Simulation summary

When CsZn₂PuBr₈ in R3̄ is calculated with r2SCAN+U, the occupied Pu 5f band center relative to the valence band maximum is -0.62 eV, the per-atom electron population of the occupied Br(4p) states is 5.5 and the occupied Br 4p band center relative to the valence band maximum is -1.68 eV. When quartz-type BPO4 in P3121 is calculated with DFT (r2SCAN), the bulk modulus B0 is 96 GPa. In the lab, BPO4 (I-4) shows a bulk modulus of 56 GPa (powder, high-pressure X-ray diffraction). We ran r2SCAN+rVV10 on Tl₃Np₂VSe₆ in C2/m and found that its Drude plasma frequency is 0.38 eV, its Fermi-surface rms average of vF is 1.17 ×10⁵ m/s, its resistivity–mean free path product (ρλ) is 435 ×10⁻¹⁶ Ω m², its min. plasma freq. is 0.20 eV, its max. plasma freq. is 0.55 eV and its ρ0λ along the best axis is 241 ×10⁻¹⁶ Ω m². When Ba₂(CN₂)ICl in Cm is calculated with r2SCAN+rVV10, the energy above the convex hull is 45 meV atom⁻¹, the cohesive energy is 5.15 eV per atom, the density ρ is 3.97 g/cm^3 and the formation energy with SOC is -1.640 eV per atom. When Ir4PdGa5 in P4/mmm is calculated with DFT (r2SCAN), the real dielectric function ε1(633 nm) is -0.44 and the ε2 at 633 nm is 14. We ran r2SCAN+rVV10 on SrHfSb2 in R-3m and found that its density of states at the Fermi level is 0.17 per eV per atom. We ran DFT (r2SCAN) on ordered SrIn₀.₅Ga₁.₅ in Cm and found that its imaginary dielectric function ε2 (interband only) at 0.5 eV is 27, its imaginary dielectric function ε2 (interband only) at 0.75 eV is 25, its imaginary dielectric function ε2 (interband only) at 1 eV is 26, its imaginary dielectric function ε2 (interband only) at 1.25 eV is 27, its imaginary dielectric function ε2 (interband only) at 1.5 eV is 28 and its imaginary dielectric function ε2 (interband only) at 2 eV is 28. When BiMnAlO₅ in Pbam is calculated with r2SCAN+U, the Vzz at the Bi nucleus is -5.53 ×10²¹ V/m², the (Vxx − Vyy)/Vzz at the Bi site is 0.69, the magnitude of e²qQ/h at the Bi site is 56.4 MHz, the position of the highest-frequency peak in the bismuth NQR spectrum is 9.03 MHz, the Vzz at the Mn nucleus is -2.91 ×10²¹ V/m² and the (Vxx − Vyy)/Vzz at the Mn site is 0.20. When Mg₃RuRh₂Ga₃ in P6̄2m is calculated with DFT (r2SCAN), the density of states at the Fermi level is 0.37 per eV per atom. When LaCeAsO₂ in I4mm is calculated with r2SCAN shifted to the HSE06 gap + SOC, the refractive index in the long-wavelength limit is 4.44, the electronic part of the relative permittivity (εel) is 19.7, the RI at 589 nm is 1.92, the birefringence Δn at long wavelengths is 1.279, the birefringence Δn at 589 nm is 0.032 and the direct absorption onset at α = 1 μm⁻¹ is 0.40 eV. We ran DFT (r2SCAN) on La₂W₂Si₂C in C2/m and found that its average interband ε₂ between 800 and 2500 nm is 26. When TlBiOSe in P4/nmm is calculated with r2SCAN + SOC, the spin splitting of the valence band is 0.00 meV, the α (VB spin splitting) is 0.00 eV Å, the spin splitting ΔCB is 0.00 meV and the SOC-induced spin-splitting parameter α (conduction band) is 0.00 eV Å. When HfHSBr in R3m is calculated with r2SCAN+rVV10, the distance between the nearest hafnium and hydrogen atoms is 2.03 Å, the distance between the nearest hafnium and sulfur atoms is 2.55 Å and the distance between the nearest hydrogen and bromine atoms is 2.71 Å. When MgAu₃In in Cm is calculated with DFT (r2SCAN), the ratio of absorption cross-section to particle volume for a small sphere suspended in water at wavelengths of 400 to 700 nm is 13 μm²/μm³ and the ratio of absorption cross-section to particle volume for a small sphere suspended in water at wavelengths of 700 to 1350 nm is 2.7 μm²/μm³. We ran r2SCAN+U+rVV10 on MoSe₆ICl₆ in P1̄ and found that its mean atomic volume is 27.4 Å3/atom. We ran r2SCAN+rVV10 on Cs₄LaAc₃S₈ in R3̄m and found that its mean atoms-in-molecules (AIM) charge on Cs is 0.79 e, its mean atoms-in-molecules (AIM) charge on La is 1.94 e, its mean atoms-in-molecules (AIM) charge on Ac is 2.07 e and its mean atoms-in-molecules (AIM) charge on S is -1.41 e. When Zr₂Ir in I4/mcm is calculated with DFT (r2SCAN), the formation energy is -0.73 eV per atom. We ran DFT (r2SCAN) on MgB₂O₄ in Pbcn and found that its b-axis hole effective mass is 2.2 m0, its hole eff. mass (a direction) is 6.8 m0 and its mh* along c is 7.8 m0. When Ag₂GeF₆ in P2₁/c is calculated with DFT (r2SCAN), the mean atomic volume is 13.3 Å3/atom. We ran r2SCAN+rVV10 on TlSe-type TlInS₂ and found that its theoretical direct band gap is 1.14 eV and its theoretical electronic band gap Eg with SOC included is 0.91 eV. In the lab, TlInS2 (C2/c) shows a band gap of 2.2 eV (indirect). In the lab, TlInS2 (layered, C2/c) shows a smallest direct gap of 2.58 eV (10 K, absorption and reflection spectroscopy). When BeCdSi₂P₄ in I4̄ is calculated with hybrid DFT (HSE06), the theoretical direct band gap is 2.07 eV and the theoretical electronic band gap Eg with SOC included is 2.02 eV. We ran DFT (r2SCAN) on ScCuAuIn in F-43m and found that its real dielectric function ε1(633 nm) is -6.7 and its ε2 at 633 nm is 17. We ran DFT (r2SCAN) on V12IrGa3 in Pmmm and found that its theoretical electronic band gap is 0.00 eV. We ran DFT (r2SCAN) on Sc4TiN5 in I4/mmm and found that its imaginary dielectric function ε2 (interband only) at 3 eV is 6.8 and its imaginary dielectric function ε2 (interband only) at 5 eV is 7.3. When Ca₃Rh₂In₂ in Pbcm is calculated with DFT (r2SCAN), the mean Bader atomic volume of calcium is 15.3 Å^3, the mean Bader atomic volume of rhodium is 30.6 Å^3 and the mean Bader atomic volume of indium is 31.9 Å^3. When mooihoekite Cu₉Fe₉S₁₆ is calculated with DFT (r2SCAN), the average interband ε₂ between 800 and 2500 nm is 8.5. When RuOF in P21/c is calculated with hybrid DFT (HSE06), the theoretical electronic band gap is 0.00 eV. We ran DFT (r2SCAN) on Na₂LiCuTe₂ in Ibam and found that its valence-band separation Ev1 − Ev2 is 0.06 eV. When Sr3GaSn3 in C2/m is calculated with DFT (r2SCAN), the per-atom electron population of the occupied Ga(4s) states is 1.3, the centroid of the occupied Ga 4s PDOS (EF = 0) is -6.60 eV, the per-atom electron population of the occupied Ga(4p) states is 2.4, the centroid of the occupied Ga 4p PDOS (EF = 0) is -3.20 eV, the per-atom electron population of the occupied Sn(5s) states is 1.6 and the centroid of the occupied Sn 5s PDOS (EF = 0) is -7.36 eV. We ran DFT (r2SCAN) on CaRuPF in P4/nmm and found that its reflectance at a wavelength of 450 nm is 38 %, its reflectance at a wavelength of 550 nm is 44 %, its reflectance at a wavelength of 633 nm is 40 % and its reflectance at a wavelength of 650 nm is 40 %. We ran DFT (r2SCAN) on Hf₂CoSi₂ in C2/m and found that its C11 is 318 GPa, its C12 is 132 GPa, its C13 is 85.2 GPa, its C22 is 279 GPa, its C23 is 100 GPa and its C33 is 333 GPa. When SrGa₃Cr₉O₁₉ in P6₃/mmc is calculated with r2SCAN+U, the mean atomic volume is 10.3 Å3/atom.